Calculations on monoclinic Sn3GeO4 [Cm] with HSE06 yield a calculated smallest direct gap of 2.502 eV.
With MACE-MPA-0 (machine-learned potential), we obtain for tetragonal ZrSiO4 (zirconium orthosilicate) [P-4m2] a volume of 11 Å³/atom. Experiment gives ZrSiO4 (I41/amd) a volume of 10.94 Å³/atom (diffraction).